Computed values

Na2SnCl6 (space group R3, No. 146)
functional: PBEsol
calculated density: 2.58 g/cm3

Rb2CoH5 (space group P4/mmm, No. 123)
functional: r²SCAN
calculated density: 3.02 g/cm3
energy above the lowest-energy combination of other phases: 50 meV per atom
crystal binding energy relative to isolated atoms: 2.41 eV per atom

Pt3Tl2Pb (space group P6/mmm, No. 191)
functional: PBE
calculated density: 14.43 g/cm3
energy above the lowest-energy combination of other phases: 83 meV per atom
crystal binding energy relative to isolated atoms: 3.98 eV per atom
total DOS at the Fermi energy: 0.57 per eV per atom

LiZnAl (space group Imma, No. 74)
functional: r²SCAN
integrated solar absorptance A_sol of an optically flat surface: 29 %
plasmonic figure of merit −ε′/ε″ at 300 nm: 1.42
optical reflectivity at a wavelength of 300 nm: 69 %
light transmittance τ_v of a layer of thickness 10 nm under daylight illumination: 10 %
polarised reflectance contrast ΔR at 300 nm: 12 points

Pb2YTaO6 (space group Fm-3m, No. 225)
functional: r²SCAN
conduction-band density of states effective mass: 0.65 m0
lightest principal electron mass: 0.31 m0
heaviest principal electron mass: 0.31 m0
vertical energy gap from the conduction band edge to the next band up: 1.81 eV
hole density-of-states effective mass: 8.92 m0
smallest principal effective mass of holes: 1.90 m0

Li2NiSi (space group P63/mmc)
functional: PBEsol
calculated density: 3.11 g/cm3
total DOS at the Fermi energy: 0.55 per eV per atom

BaAc2Te4 (space group I-42d)
functional: r²SCAN
high-frequency dielectric constant ε_∞: 8.11

α-BiF3
functional: HSE06
computed direct band gap: 5.95 eV

LiSr2NCl2 (space group P-3m1)
functional: r²SCAN
magnetic moment: 0.0 μB/atom

CaMgPd5 (space group I-4m2)
functional: r²SCAN
magnetic moment: 0.0 μB/atom

Zn(SeCN)2 (space group P212121)
functional: HSE06, on the structure from r2SCAN, of the electrons alone, at long wavelengths
refractive index n (HSE06): 1.722
Δn (HSE06): 0.286

FeNi2P2 (space group P-4m2, No. 115), compare: mixture
functional: RPBE against the same mixture
RPBE reaction energy for formation from the competing phases: 86 meV per atom

CdCrS2 (space group I212121)
functional: r²SCAN
E_form: -0.7 eV per atom

Ba2AsH (space group R-3m, No. 166), temperature: 300
functional: PET-OMat, anharmonic (SCPH), on a structure that the potential relaxed and DFT didn't
minimum static SCPH frequency in the supercell at 300 K with a machine-learning interatomic potential: 16 cm^-1
static ω of the softest cell-doubling phonon (T = 300 K, SCPH, ML potential): 22 cm^-1
SCPH anharmonicity score at 300 K computed with a machine-learned interatomic potential: 0.38
F_vib(300 K, SCPH, MLIP): -42.8 meV per atom
onset temperature of phonon stability (SCPH, ML potential): 0.0 K

GeO2 (space group I-42d, No. 122)
functional: r2SCAN+rVV10
calculated density: 3.74 g/cm3
energy above the lowest-energy combination of other phases: 133 meV per atom
crystal binding energy relative to isolated atoms: 5.02 eV per atom
experiment: GeO2 (phase not stated): density 4.28 g/cm³; GeO2 (tetragonal, P42/mnm): cohesive energy 4.9919 eV per atom (0 K)

ordered Ba0.5Sr0.5HI (space group P4mm, No. 99)
functional: r²SCAN
shear modulus of elasticity: 14 GPa
Young's modulus (Y): 35 GPa

Pb2SiS4 (space group Ibam, No. 72)
functional: r²SCAN
magnetic moment: 0.0 μB/atom

TlAg3S2 (space group C2/m, No. 12)
functional: r²SCAN
mean atomic volume: 22 Å3/atom
experiment: TlAg3S2 (Pbcn): volume 21.01 Å³/atom (diffraction)

LuIrB2 (space group Pnma, No. 62)
functional: r²SCAN
calculated density: 13.44 g/cm3
energy above the lowest-energy combination of other phases: -64 meV per atom
crystal binding energy relative to isolated atoms: 6.80 eV per atom
total DOS at the Fermi energy: 0.12 per eV per atom

LiTmO2 (space group I41/amd, No. 141)
functional: r²SCAN
remark: 4f moments left out
magnetic moment: 0.0 μB/atom

Li2Pd3Ag (space group P-3m1, No. 164)
functional: r²SCAN
mean atomic volume: 15 Å3/atom

Rb2W4O13 (space group P21/c)
functional: r²SCAN
mean atomic volume: 15 Å3/atom

SnSiO4 (space group I41/a)
functional: r²SCAN
E_form: -2.3 eV per atom

Cu2ZnSiTe4 (space group Pmm2), temperature: 600, doping: 20
functional: r²SCAN
inertial (conductivity) effective mass at 600 K with 10²⁰ electrons/cm³: 0.41 m0
n-type Fermi surface complexity factor N_v*K* at 10²⁰ cm⁻³ and 600 K: 2.8
transport effective mass of holes for p = 10²⁰ cm⁻³ at 600 K: 0.64 m0
p-type Fermi surface complexity factor N_v*K* at 10²⁰ cm⁻³ and 600 K: 1.7
two-signed Seebeck coefficient S (T = 600 K): 36 μV K⁻¹

VMoS3 (space group P21/m, No. 11)
functional: r²SCAN
mean atomic volume: 17 Å3/atom

TaVH4 (space group R-3m, No. 166)
functional: r²SCAN
maximum local moment m_max: 1.26 μ_B
saturation magnetization: 0.00 T
Fermi-level spin polarization magnitude: 0.0 %
E(lowest non-FM order) − E(FM): -93 meV per magnetic atom

Tl3AsO4 (space group P63)
functional: HSE06
computed direct band gap: 3.48 eV

ThIrSn (space group P-62m), element: Ir
functional: r2SCAN, initial state alone
average Ir 4f7/2 binding energy in the initial-state approximation: 59.92 eV
maximum Ir 4f7/2 BE difference between sites (initial-state estimate): 0.38 eV

CsGeBr2Cl (space group Cmc21, No. 36)
functional: r2SCAN+rVV10
E_form: -1.3 eV per atom

CaYAl4 (space group F-43m)
functional: r²SCAN
mean atomic volume: 21 Å3/atom

Li2ZnTeSe (space group P3m1, No. 156)
functional: r²SCAN
calculated density: 4.38 g/cm3
crystal binding energy relative to isolated atoms: 2.93 eV per atom

Bi2TeO6 (space group Cmce)
functional: HSE06
mean atomic volume: 13 Å3/atom